ordered Na<sub>0.5</sub>Li<sub>0.5</sub>CaInF<sub>6</sub> (No. 143) by DFT (LDA) (remark: doubtful: it includes the strain energy of another functional's geometry) → energy of formation -3.4 eV/atom
Ga<sub>3</sub>N<sub>2</sub>P (No. 156) by r²SCAN+D3(BJ)-ATM → energy of formation -0.4 eV/atom
Cu<sub>3</sub>AgGa<sub>4</sub>O<sub>8</sub> (No. 166) by DFT-r2SCAN → energy of formation -1.5 eV/atom
HfNb<sub>5</sub>B<sub>4</sub> (No. 83) by DFT (LDA) (remark: doubtful: it includes the strain energy of another functional's geometry) → energy of formation -0.6 eV/atom
platinum diarsenide (PtAs<sub>2</sub>) (No. 205) by DFT-r2SCAN (remark: doubtful: it includes the strain energy of another functional's geometry) → energy of formation -0.6 eV/atom; vs experiment: formation enthalpy -176 kJ/mol (give or take 0.051, at 298 K, from decomposition pressures by torsion effusion)
Ba<sub>2</sub>SnTe<sub>3</sub> (No. 15) by WC (remark: doubtful: it includes the strain energy of another functional's geometry) → energy of formation -1.3 eV/atom
Cu<sub>3</sub>NiAl<sub>4</sub> (No. 123) by DFT-HSE06 → energy of formation -0.3 eV/atom
Hf2WSi2 (P4/mbm) by optPBE-vdW (remark: doubtful: it includes the strain energy of another functional's geometry) → energy of formation -0.6 eV/atom